DFT results

## ZrVF6 [No. 225]
DFT (r2SCAN) results
remark: without scattering by spins
lattice contribution to the thermal conductivity along a at 300 K (Boltzmann transport, r2SCAN functional): 3.76 W m-1 K-1
component of the lattice thermal conductivity tensor along b at 300 K (DFT-r2SCAN, BTE): 3.76 W m-1 K-1
r2SCAN BTE lattice thermal conductivity along c at 300 K: 3.76 W m-1 K-1
isotope-pure κ_ph at T = 300 K, averaged over directions (BTE, r2SCAN): 3.76 W m-1 K-1
LTC in the direction of easiest heat flow at 300 K from the phonon Boltzmann equation at the r2SCAN level: 3.76 W m-1 K-1

## LiBiSi2O6 [No. 15]
DFT (r2SCAN) results
lattice contribution to the thermal conductivity along a at 300 K (Boltzmann transport, r2SCAN functional): 2.02 W m-1 K-1
component of the lattice thermal conductivity tensor along b at 300 K (DFT-r2SCAN, BTE): 1.52 W m-1 K-1
r2SCAN BTE lattice thermal conductivity along c at 300 K: 3.33 W m-1 K-1
phonon mean free path at 50% cumulative lattice thermal conductivity at 300 K (BTE, r2SCAN): 4.7 nm
isotope-pure κ_ph at T = 300 K, averaged over directions (BTE, r2SCAN): 2.29 W m-1 K-1
four-phonon contribution to the total scattering rate of heat-carrying phonons at 300 K (BTE, r2SCAN): 20.8 %

## AgP2 [No. 14]
DFT (r2SCAN) results
lattice contribution to the thermal conductivity along a at 300 K (Boltzmann transport, r2SCAN functional): 1.14 W m-1 K-1
component of the lattice thermal conductivity tensor along b at 300 K (DFT-r2SCAN, BTE): 1.10 W m-1 K-1
r2SCAN BTE lattice thermal conductivity along c at 300 K: 1.57 W m-1 K-1
phonon mean free path at 50% cumulative lattice thermal conductivity at 300 K (BTE, r2SCAN): 17.1 nm
isotope-pure κ_ph at T = 300 K, averaged over directions (BTE, r2SCAN): 1.21 W m-1 K-1
four-phonon contribution to the total scattering rate of heat-carrying phonons at 300 K (BTE, r2SCAN): 26.2 %
experiment: thermal conductivity = 1.2 W/(m K) (polycrystal, 295 K, less the electrons' part, lattice part of the measured thermal conductivity)

## La6MnSn2S14 [No. 143]
DFT (r2SCAN) results
remark: without scattering by spins
lattice contribution to the thermal conductivity along a at 300 K (Boltzmann transport, r2SCAN functional): 1.28 W m-1 K-1
component of the lattice thermal conductivity tensor along b at 300 K (DFT-r2SCAN, BTE): 1.28 W m-1 K-1
r2SCAN BTE lattice thermal conductivity along c at 300 K: 1.47 W m-1 K-1
isotope-pure κ_ph at T = 300 K, averaged over directions (BTE, r2SCAN): 1.35 W m-1 K-1
LTC in the direction of easiest heat flow at 300 K from the phonon Boltzmann equation at the r2SCAN level: 1.47 W m-1 K-1

## KLa2NbO6 [No. 12]
DFT (r2SCAN) results
lattice contribution to the thermal conductivity along a at 300 K (Boltzmann transport, r2SCAN functional): 3.94 W m-1 K-1
component of the lattice thermal conductivity tensor along b at 300 K (DFT-r2SCAN, BTE): 4.59 W m-1 K-1
r2SCAN BTE lattice thermal conductivity along c at 300 K: 3.11 W m-1 K-1
phonon mean free path at 50% cumulative lattice thermal conductivity at 300 K (BTE, r2SCAN): 33.3 nm
isotope-pure κ_ph at T = 300 K, averaged over directions (BTE, r2SCAN): 3.85 W m-1 K-1
four-phonon contribution to the total scattering rate of heat-carrying phonons at 300 K (BTE, r2SCAN): 4.3 %

## clinopyroxene MgGeO3 [C2/c]
DFT (r2SCAN) results
lattice contribution to the thermal conductivity along a at 300 K (Boltzmann transport, r2SCAN functional): 10.78 W m-1 K-1
component of the lattice thermal conductivity tensor along b at 300 K (DFT-r2SCAN, BTE): 9.86 W m-1 K-1
r2SCAN BTE lattice thermal conductivity along c at 300 K: 16.55 W m-1 K-1
phonon mean free path at 50% cumulative lattice thermal conductivity at 300 K (BTE, r2SCAN): 76.2 nm
isotope-pure κ_ph at T = 300 K, averaged over directions (BTE, r2SCAN): 13.07 W m-1 K-1
four-phonon contribution to the total scattering rate of heat-carrying phonons at 300 K (BTE, r2SCAN): 3.3 %

## CaGa2S4 [No. 66]
DFT (r2SCAN) results
lattice contribution to the thermal conductivity along a at 300 K (Boltzmann transport, r2SCAN functional): 5.44 W m-1 K-1
component of the lattice thermal conductivity tensor along b at 300 K (DFT-r2SCAN, BTE): 1.95 W m-1 K-1
r2SCAN BTE lattice thermal conductivity along c at 300 K: 1.89 W m-1 K-1
phonon mean free path at 50% cumulative lattice thermal conductivity at 300 K (BTE, r2SCAN): 20.1 nm
isotope-pure κ_ph at T = 300 K, averaged over directions (BTE, r2SCAN): 3.12 W m-1 K-1
four-phonon contribution to the total scattering rate of heat-carrying phonons at 300 K (BTE, r2SCAN): 8.2 %

## 2H-SiC [P63mc]
DFT (r2SCAN) results
lattice contribution to the thermal conductivity along a at 300 K (Boltzmann transport, r2SCAN functional): 501.83 W m-1 K-1
component of the lattice thermal conductivity tensor along b at 300 K (DFT-r2SCAN, BTE): 501.83 W m-1 K-1
r2SCAN BTE lattice thermal conductivity along c at 300 K: 428.99 W m-1 K-1
phonon mean free path at 50% cumulative lattice thermal conductivity at 300 K (BTE, r2SCAN): 955.6 nm
isotope-pure κ_ph at T = 300 K, averaged over directions (BTE, r2SCAN): 538.01 W m-1 K-1
four-phonon contribution to the total scattering rate of heat-carrying phonons at 300 K (BTE, r2SCAN): 1.2 %
experiment: SiC (6H, P63mc): thermal conductivity = 273 W/(m K) (single crystal, along c, 300 K, semi-insulating); SiC (hexagonal α, P63mc): thermal conductivity = 490 W/(m K) (single crystal, in the basal plane, 298 K)

## MgIn2GeN4 [I-42m]
r²SCAN+rVV10 results
lattice contribution to the thermal conductivity along a at 300 K (Boltzmann transport, r2SCAN functional): 65.85 W m-1 K-1
component of the lattice thermal conductivity tensor along b at 300 K (DFT-r2SCAN, BTE): 65.85 W m-1 K-1
r2SCAN BTE lattice thermal conductivity along c at 300 K: 60.10 W m-1 K-1
phonon mean free path at 50% cumulative lattice thermal conductivity at 300 K (BTE, r2SCAN): 277.3 nm
isotope-pure κ_ph at T = 300 K, averaged over directions (BTE, r2SCAN): 66.55 W m-1 K-1
relative weight of four-phonon processes in the scattering of heat-conducting phonons at 300 K from r2SCAN with van der Waals interactions: 4.08 %

## chalcopyrite CdSnP2 [No. 122]
DFT (r2SCAN) results
lattice contribution to the thermal conductivity along a at 300 K (Boltzmann transport, r2SCAN functional): 17.00 W m-1 K-1
component of the lattice thermal conductivity tensor along b at 300 K (DFT-r2SCAN, BTE): 17.00 W m-1 K-1
r2SCAN BTE lattice thermal conductivity along c at 300 K: 17.61 W m-1 K-1
phonon mean free path at 50% cumulative lattice thermal conductivity at 300 K (BTE, r2SCAN): 334.1 nm
isotope-pure κ_ph at T = 300 K, averaged over directions (BTE, r2SCAN): 17.96 W m-1 K-1
four-phonon contribution to the total scattering rate of heat-carrying phonons at 300 K (BTE, r2SCAN): 16.0 %
experiment: thermal conductivity = 14 W/(m K) (chalcopyrite, 300 K)

## KSnAs [No. 186]
r²SCAN+rVV10 results
lattice contribution to the thermal conductivity along a at 300 K (Boltzmann transport, r2SCAN functional): 4.06 W m-1 K-1
component of the lattice thermal conductivity tensor along b at 300 K (DFT-r2SCAN, BTE): 4.06 W m-1 K-1
r2SCAN BTE lattice thermal conductivity along c at 300 K: 2.19 W m-1 K-1
phonon mean free path at 50% cumulative lattice thermal conductivity at 300 K (BTE, r2SCAN): 28.3 nm
isotope-pure κ_ph at T = 300 K, averaged over directions (BTE, r2SCAN): 3.49 W m-1 K-1
four-phonon contribution to the total scattering rate of heat-carrying phonons at 300 K (BTE, r2SCAN): 11.9 %

## Lu2SiO5 [P21/c]
DFT (r2SCAN) results
lattice contribution to the thermal conductivity along a at 300 K (Boltzmann transport, r2SCAN functional): 3.00 W m-1 K-1
component of the lattice thermal conductivity tensor along b at 300 K (DFT-r2SCAN, BTE): 4.70 W m-1 K-1
r2SCAN BTE lattice thermal conductivity along c at 300 K: 3.81 W m-1 K-1
phonon mean free path at 50% cumulative lattice thermal conductivity at 300 K (BTE, r2SCAN): 45.7 nm
isotope-pure κ_ph at T = 300 K, averaged over directions (BTE, r2SCAN): 3.79 W m-1 K-1
four-phonon contribution to the total scattering rate of heat-carrying phonons at 300 K (BTE, r2SCAN): 8.2 %
experiment: Lu2SiO5 (monoclinic C, C2/c): thermal conductivity = 5.3 W/(m K) (single crystal); Lu2SiO5 (monoclinic, C2/c): thermal conductivity = 4.9 W/(m K) (single crystal, 303 K, undoped)

## WTeSe [P-3m1]
r²SCAN+D4 results
lattice contribution to the thermal conductivity along a at 300 K (Boltzmann transport, r2SCAN functional): 32.97 W m-1 K-1
component of the lattice thermal conductivity tensor along b at 300 K (DFT-r2SCAN, BTE): 32.97 W m-1 K-1
r2SCAN BTE lattice thermal conductivity along c at 300 K: 1.80 W m-1 K-1
four-phonon contribution to the total scattering rate of heat-carrying phonons at 300 K (BTE, r2SCAN): 3.0 %
phonon mean free path at 50% cumulative lattice thermal conductivity at 300 K (BTE, r2SCAN): 129.9 nm
isotope-pure κ_ph at T = 300 K, averaged over directions (BTE, r2SCAN): 23.57 W m-1 K-1

## Y3RuO7 [C2221]
DFT (r2SCAN) results
remark: without scattering by spins
lattice contribution to the thermal conductivity along a at 300 K (Boltzmann transport, r2SCAN functional): 1.70 W m-1 K-1
component of the lattice thermal conductivity tensor along b at 300 K (DFT-r2SCAN, BTE): 1.78 W m-1 K-1
r2SCAN BTE lattice thermal conductivity along c at 300 K: 3.03 W m-1 K-1
isotope-pure κ_ph at T = 300 K, averaged over directions (BTE, r2SCAN): 2.17 W m-1 K-1
LTC in the direction of easiest heat flow at 300 K from the phonon Boltzmann equation at the r2SCAN level: 3.03 W m-1 K-1

## AgMg2InSe4 [Cm]
DFT (r2SCAN) results
lattice contribution to the thermal conductivity along a at 300 K (Boltzmann transport, r2SCAN functional): 0.95 W m-1 K-1
component of the lattice thermal conductivity tensor along b at 300 K (DFT-r2SCAN, BTE): 1.69 W m-1 K-1
r2SCAN BTE lattice thermal conductivity along c at 300 K: 1.18 W m-1 K-1
phonon mean free path at 50% cumulative lattice thermal conductivity at 300 K (BTE, r2SCAN): 8.0 nm
isotope-pure κ_ph at T = 300 K, averaged over directions (BTE, r2SCAN): 1.29 W m-1 K-1
4ph share of heat-carrying phonon scattering at T = 300 K in r2SCAN: 31.8 %

## Zr3GeO8 [I-42m]
DFT (r2SCAN) results
lattice contribution to the thermal conductivity along a at 300 K (Boltzmann transport, r2SCAN functional): 4.91 W m-1 K-1
component of the lattice thermal conductivity tensor along b at 300 K (DFT-r2SCAN, BTE): 4.91 W m-1 K-1
r2SCAN BTE lattice thermal conductivity along c at 300 K: 3.91 W m-1 K-1
phonon mean free path at 50% cumulative lattice thermal conductivity at 300 K (BTE, r2SCAN): 10.1 nm
isotope-pure κ_ph at T = 300 K, averaged over directions (BTE, r2SCAN): 4.61 W m-1 K-1
four-phonon contribution to the total scattering rate of heat-carrying phonons at 300 K (BTE, r2SCAN): 7.7 %

## Sr3Co(CN)3 [No. 176]
DFT (r2SCAN) results
lattice contribution to the thermal conductivity along a at 300 K (Boltzmann transport, r2SCAN functional): 1.81 W m-1 K-1
component of the lattice thermal conductivity tensor along b at 300 K (DFT-r2SCAN, BTE): 1.81 W m-1 K-1
r2SCAN BTE lattice thermal conductivity along c at 300 K: 3.26 W m-1 K-1
phonon mean free path at 50% cumulative lattice thermal conductivity at 300 K (BTE, r2SCAN): 25.3 nm
isotope-pure κ_ph at T = 300 K, averaged over directions (BTE, r2SCAN): 2.30 W m-1 K-1
four-phonon contribution to the total scattering rate of heat-carrying phonons at 300 K (BTE, r2SCAN): 28.4 %

## Y9Ga5S21 [No. 146]
DFT (r2SCAN) results
lattice contribution to the thermal conductivity along a at 300 K (Boltzmann transport, r2SCAN functional): 0.59 W m-1 K-1
component of the lattice thermal conductivity tensor along b at 300 K (DFT-r2SCAN, BTE): 0.59 W m-1 K-1
r2SCAN BTE lattice thermal conductivity along c at 300 K: 0.59 W m-1 K-1
phonon mean free path at 50% cumulative lattice thermal conductivity at 300 K (BTE, r2SCAN): 14.5 nm
isotope-pure κ_ph at T = 300 K, averaged over directions (BTE, r2SCAN): 0.59 W m-1 K-1
four-phonon contribution to the total scattering rate of heat-carrying phonons at 300 K (BTE, r2SCAN): 17.8 %

## SrSbBr [P21/m]
r²SCAN+rVV10 results
remark: without scattering by electrons; metallic, and in good metals electrons carry most of the heat; the lattice part leaves out scattering by electrons, so may be too high
lattice contribution to the thermal conductivity along a at 300 K (Boltzmann transport, r2SCAN functional): 2.65 W m-1 K-1
component of the lattice thermal conductivity tensor along b at 300 K (DFT-r2SCAN, BTE): 2.87 W m-1 K-1
r2SCAN BTE lattice thermal conductivity along c at 300 K: 1.59 W m-1 K-1
isotope-pure κ_ph at T = 300 K, averaged over directions (BTE, r2SCAN): 2.39 W m-1 K-1
LTC in the direction of easiest heat flow at 300 K from the phonon Boltzmann equation at the r2SCAN level: 2.87 W m-1 K-1

## MgGaAlS4 [No. 82]
r²SCAN+rVV10 results
lattice contribution to the thermal conductivity along a at 300 K (Boltzmann transport, r2SCAN functional): 9.84 W m-1 K-1
component of the lattice thermal conductivity tensor along b at 300 K (DFT-r2SCAN, BTE): 9.84 W m-1 K-1
r2SCAN BTE lattice thermal conductivity along c at 300 K: 13.42 W m-1 K-1
phonon mean free path at 50% cumulative lattice thermal conductivity at 300 K (BTE, r2SCAN): 89.5 nm
isotope-pure κ_ph at T = 300 K, averaged over directions (BTE, r2SCAN): 11.20 W m-1 K-1
four-phonon contribution to the total scattering rate of heat-carrying phonons at 300 K (BTE, r2SCAN): 6.0 %

## Sr3MoN4 [No. 15]
DFT (r2SCAN) results
lattice contribution to the thermal conductivity along a at 300 K (Boltzmann transport, r2SCAN functional): 1.67 W m-1 K-1
component of the lattice thermal conductivity tensor along b at 300 K (DFT-r2SCAN, BTE): 1.62 W m-1 K-1
r2SCAN BTE lattice thermal conductivity along c at 300 K: 2.08 W m-1 K-1
phonon mean free path at 50% cumulative lattice thermal conductivity at 300 K (BTE, r2SCAN): 36.8 nm
isotope-pure κ_ph at T = 300 K, averaged over directions (BTE, r2SCAN): 1.79 W m-1 K-1
four-phonon contribution to the total scattering rate of heat-carrying phonons at 300 K (BTE, r2SCAN): 8.2 %

## Al2BiAs [P-4m2]
r²SCAN+rVV10 results
lattice contribution to the thermal conductivity along a at 300 K (Boltzmann transport, r2SCAN functional): 29.90 W m-1 K-1
component of the lattice thermal conductivity tensor along b at 300 K (DFT-r2SCAN, BTE): 29.90 W m-1 K-1
r2SCAN BTE lattice thermal conductivity along c at 300 K: 20.91 W m-1 K-1
phonon mean free path at 50% cumulative lattice thermal conductivity at 300 K (BTE, r2SCAN): 172.0 nm
isotope-pure κ_ph at T = 300 K, averaged over directions (BTE, r2SCAN): 26.90 W m-1 K-1
four-phonon contribution to the total scattering rate of heat-carrying phonons at 300 K (BTE, r2SCAN): 16.0 %

## KP [No. 19]
DFT (r2SCAN) results
lattice contribution to the thermal conductivity along a at 300 K (Boltzmann transport, r2SCAN functional): 1.62 W m-1 K-1
component of the lattice thermal conductivity tensor along b at 300 K (DFT-r2SCAN, BTE): 0.82 W m-1 K-1
r2SCAN BTE lattice thermal conductivity along c at 300 K: 0.81 W m-1 K-1
phonon mean free path at 50% cumulative lattice thermal conductivity at 300 K (BTE, r2SCAN): 7.1 nm
isotope-pure κ_ph at T = 300 K, averaged over directions (BTE, r2SCAN): 1.08 W m-1 K-1
four-phonon contribution to the total scattering rate of heat-carrying phonons at 300 K (BTE, r2SCAN): 9.2 %

## BaTe2 [I4/mcm]
DFT (r2SCAN) results
lattice contribution to the thermal conductivity along a at 300 K (Boltzmann transport, r2SCAN functional): 1.42 W m-1 K-1
component of the lattice thermal conductivity tensor along b at 300 K (DFT-r2SCAN, BTE): 1.42 W m-1 K-1
r2SCAN BTE lattice thermal conductivity along c at 300 K: 1.39 W m-1 K-1
phonon mean free path at 50% cumulative lattice thermal conductivity at 300 K (BTE, r2SCAN): 9.4 nm
isotope-pure κ_ph at T = 300 K, averaged over directions (BTE, r2SCAN): 1.42 W m-1 K-1
four-phonon contribution to the total scattering rate of heat-carrying phonons at 300 K (BTE, r2SCAN): 10.0 %

## Y6IrO12 [No. 148]
DFT (r2SCAN) results
remark: without scattering by spins
lattice contribution to the thermal conductivity along a at 300 K (Boltzmann transport, r2SCAN functional): 5.03 W m-1 K-1
component of the lattice thermal conductivity tensor along b at 300 K (DFT-r2SCAN, BTE): 5.03 W m-1 K-1
r2SCAN BTE lattice thermal conductivity along c at 300 K: 6.35 W m-1 K-1
isotope-pure κ_ph at T = 300 K, averaged over directions (BTE, r2SCAN): 5.47 W m-1 K-1
LTC in the direction of easiest heat flow at 300 K from the phonon Boltzmann equation at the r2SCAN level: 6.35 W m-1 K-1

## zabuyelite (Li2CO3) [No. 15]
DFT (r2SCAN) results
lattice contribution to the thermal conductivity along a at 300 K (Boltzmann transport, r2SCAN functional): 8.75 W m-1 K-1
component of the lattice thermal conductivity tensor along b at 300 K (DFT-r2SCAN, BTE): 6.89 W m-1 K-1
r2SCAN BTE lattice thermal conductivity along c at 300 K: 4.33 W m-1 K-1
phonon mean free path at 50% cumulative lattice thermal conductivity at 300 K (BTE, r2SCAN): 32.0 nm
isotope-pure κ_ph at T = 300 K, averaged over directions (BTE, r2SCAN): 6.91 W m-1 K-1
four-phonon contribution to the total scattering rate of heat-carrying phonons at 300 K (BTE, r2SCAN): 34.4 %
experiment: thermal conductivity = 1.463 W/(m K) (solid)

## BiZrO4 [P-1]
DFT (r2SCAN) results
lattice contribution to the thermal conductivity along a at 300 K (Boltzmann transport, r2SCAN functional): 2.49 W m-1 K-1
component of the lattice thermal conductivity tensor along b at 300 K (DFT-r2SCAN, BTE): 2.34 W m-1 K-1
r2SCAN BTE lattice thermal conductivity along c at 300 K: 2.20 W m-1 K-1
phonon mean free path at 50% cumulative lattice thermal conductivity at 300 K (BTE, r2SCAN): 22.3 nm
isotope-pure κ_ph at T = 300 K, averaged over directions (BTE, r2SCAN): 2.35 W m-1 K-1
four-phonon contribution to the total scattering rate of heat-carrying phonons at 300 K (BTE, r2SCAN): 7.5 %

## ScInS3 [No. 36]
r²SCAN+rVV10 results
lattice contribution to the thermal conductivity along a at 300 K (Boltzmann transport, r2SCAN functional): 8.28 W m-1 K-1
component of the lattice thermal conductivity tensor along b at 300 K (DFT-r2SCAN, BTE): 1.39 W m-1 K-1
r2SCAN BTE lattice thermal conductivity along c at 300 K: 5.89 W m-1 K-1
phonon mean free path at 50% cumulative lattice thermal conductivity at 300 K (BTE, r2SCAN): 61.2 nm
isotope-pure κ_ph at T = 300 K, averaged over directions (BTE, r2SCAN): 5.20 W m-1 K-1
four-phonon contribution to the total scattering rate of heat-carrying phonons at 300 K (BTE, r2SCAN): 11.1 %

## Ba2Bi2O5 [P21/c]
DFT (r2SCAN) results
lattice contribution to the thermal conductivity along a at 300 K (Boltzmann transport, r2SCAN functional): 1.37 W m-1 K-1
component of the lattice thermal conductivity tensor along b at 300 K (DFT-r2SCAN, BTE): 1.26 W m-1 K-1
r2SCAN BTE lattice thermal conductivity along c at 300 K: 1.36 W m-1 K-1
phonon mean free path at 50% cumulative lattice thermal conductivity at 300 K (BTE, r2SCAN): 5.4 nm
isotope-pure κ_ph at T = 300 K, averaged over directions (BTE, r2SCAN): 1.30 W m-1 K-1
four-phonon contribution to the total scattering rate of heat-carrying phonons at 300 K (BTE, r2SCAN): 13.9 %

## In2CS [No. 122]
DFT (r2SCAN) results
lattice contribution to the thermal conductivity along a at 300 K (Boltzmann transport, r2SCAN functional): 14.96 W m-1 K-1
component of the lattice thermal conductivity tensor along b at 300 K (DFT-r2SCAN, BTE): 14.96 W m-1 K-1
r2SCAN BTE lattice thermal conductivity along c at 300 K: 16.65 W m-1 K-1
phonon mean free path at 50% cumulative lattice thermal conductivity at 300 K (BTE, r2SCAN): 195.6 nm
isotope-pure κ_ph at T = 300 K, averaged over directions (BTE, r2SCAN): 15.62 W m-1 K-1
four-phonon contribution to the total scattering rate of heat-carrying phonons at 300 K (BTE, r2SCAN): 9.1 %

## MgPtAu2O4 [P2/m]
DFT (r2SCAN) results
lattice contribution to the thermal conductivity along a at 300 K (Boltzmann transport, r2SCAN functional): 12.94 W m-1 K-1
component of the lattice thermal conductivity tensor along b at 300 K (DFT-r2SCAN, BTE): 31.89 W m-1 K-1
r2SCAN BTE lattice thermal conductivity along c at 300 K: 30.89 W m-1 K-1
phonon mean free path at 50% cumulative lattice thermal conductivity at 300 K (BTE, r2SCAN): 84.8 nm
isotope-pure κ_ph at T = 300 K, averaged over directions (BTE, r2SCAN): 26.16 W m-1 K-1
four-phonon contribution to the total scattering rate of heat-carrying phonons at 300 K (BTE, r2SCAN): 14.3 %

## α-Y2TiO5
DFT (r2SCAN) results
lattice contribution to the thermal conductivity along a at 300 K (Boltzmann transport, r2SCAN functional): 6.30 W m-1 K-1
component of the lattice thermal conductivity tensor along b at 300 K (DFT-r2SCAN, BTE): 10.68 W m-1 K-1
r2SCAN BTE lattice thermal conductivity along c at 300 K: 6.66 W m-1 K-1
phonon mean free path at 50% cumulative lattice thermal conductivity at 300 K (BTE, r2SCAN): 58.9 nm
isotope-pure κ_ph at T = 300 K, averaged over directions (BTE, r2SCAN): 7.90 W m-1 K-1
four-phonon contribution to the total scattering rate of heat-carrying phonons at 300 K (BTE, r2SCAN): 2.9 %